| Crystal | Space group | Case | Method | Remark | Result | expt. |
|---|---|---|---|---|---|---|
| orthorhombic C2N2Se | Cmce | at 8 GPa | HSE06+D3(BJ) | - | average volume per atom 14.9 Å³/atom | C2N2Se (Pbca) at ambient pressure: volume = 20.38 Å³/atom (diffraction) |
| 3C-SiC | F-43m | - | GW (G₀W₀@r2SCAN) | - | computed band gap Eg 2.40 eV | band gap = 2.4 eV (beta) |
| cubic ZrOs2Sn | Fm-3m | - | DFT (LDA) | - | Poisson's ratio νH in the Hill approximation 0.291; longitudinal sound velocity vl (polycrystalline) 5.242 km s⁻¹; transverse elastic wave velocity in the polycrystal 2.845 km s⁻¹; θD from the mean sound velocity 371.0 K | - |
| tetragonal Ni8Zn | I4/mmm | -2% uniaxial strain along [110] | DFT-PBEsol | - | magnetic moment per atom 0.40 μ_B/atom | - |
| monoclinic La3Sn4Ge2 | C2/m | - | HSEsol | - | computed band gap Eg 0.00 eV | - |
| In2B3P4Sb | Cm | - | DFT (r2SCAN) | - | crystallographic density Dx 4.787 g cm⁻³; mean nearest-neighbor separation 2.113 angstrom; lattice constant a 11.76 angstrom; lattice parameter b 3.635 angstrom; cell length c 9.154 angstrom; interaxial angle β in the conventional cell 115.9 degrees | - |
| tetragonal HfPd2In | P4/mmm | - | optB88-vdW | - | average volume per atom 18.6 Å³/atom | - |
| Mo4W5 | P-3m1 | on the lattice of Ta4W5 | LDA (VWN) | - | computed band gap Eg 0.00 eV | - |
| orthorhombic Hf2RuPdP2 | Pmm2 | - | DFT (r2SCAN) | - | computed band gap Eg 0.78 eV | - |
| MoCu5 | P-62m | - | SevenNet-l3i5 (machine-learned potential) | - | elastic constant C44 35.50 GPa; Poisson's ratio νH in the Hill approximation 0.386; longitudinal sound velocity vl (polycrystalline) 4.961 km s⁻¹; transverse elastic wave velocity in the polycrystal 2.138 km s⁻¹; θD from the mean sound velocity 309.3 K | - |
| triclinic TiNiAl4 | P-1 | - | SevenNet-0 (machine-learned potential) | - | shear modulus (VRH average) 25.72 GPa; Hill-averaged Young's modulus 71.25 GPa; maximum zone-centre vibrational frequency of the computational cell 377.0 cm^-1; energy per atom referenced to the F222 atomic arrangement -105.9 meV atom⁻¹; Poisson's ratio νH in the Hill approximation 0.385; longitudinal sound velocity vl (polycrystalline) 5.929 km s⁻¹ | - |
| PdCuGa2 | P4/mmm | - | DFT (r2SCAN) | - | average volume per atom 14.0 Å³/atom | - |
| tetragonal LaLuK2F8 | P4/mmm | - | hybrid DFT (HSE06) | - | computed smallest direct gap 8.694 eV | - |
| tetragonal Ba2IrO4 | I4/mmm | - | DFT-PBEsol | - | average volume per atom 15.0 Å³/atom | - |
| tetragonal NbMnNi2 | I4/mmm | on the lattice of MoMnNi2 | OFR2 | - | magnetic moment per atom 0.60 μ_B/atom | - |
| monoclinic LiMn3Zn2O8 | C2/c | - | PBE+U | - | largest on-site spin moment 3.860 μ_B | - |
| orthorhombic TiCo3Pd5 | Imm2 | - | EAM (force field) | - | B0 180 GPa | - |
| Fe2Rh3Ge | P-3m1 | - | DFT (LDA) | - | electronic density of states near the Fermi level (within about 0.4 eV) 1.042 states/eV per atom; spin polarisation in the vicinity of the Fermi level -53.27 %; largest on-site spin moment 2.876 μ_B | - |
| trigonal PbTa2O6 (lead metatantalate) | P-31m | - | DFT-PBEsol | - | elastic constant C13 59.43 GPa; elastic constant C33 98.38 GPa; elastic constant C44 38.53 GPa; Poisson's ratio νH in the Hill approximation 0.310; longitudinal sound velocity vl (polycrystalline) 4.393 km s⁻¹; transverse elastic wave velocity in the polycrystal 2.305 km s⁻¹ | - |
| orthorhombic Zr2NbReS8 | Imm2 | - | vdW-DF2 | - | electronic density of states near the Fermi level (within about 0.4 eV) 0.345 states/eV per atom | - |
| Ti2Cl3Br3 | Amm2 | - | r2SCAN+D3(BJ) | - | lattice constant a 5.811 angstrom; lattice parameter b 11.08 angstrom; cell length c 6.438 angstrom; crystallographic density Dx 3.540 g cm⁻³; mean nearest-neighbor separation 2.456 angstrom; distance from bromine to the closest atom in its first coordination shell 2.513 angstrom | - |
| tetragonal ZnCrSi4O10 | P4/ncc | - | HISS | - | magnetic moment per atom 0.25 μ_B/atom | - |
| trigonal InBN2 | P-3m1 | - | PET-OMat-S (machine-learned potential) | without LO-TO splitting | highest phonon wavenumber at q = 0 (without LO–TO splitting) 1610 cm^-1 | - |
| Hf4CrN5 | R-3m | - | rev-vdW-DF2 | - | magnetic moment per atom 0.20 μ_B/atom | - |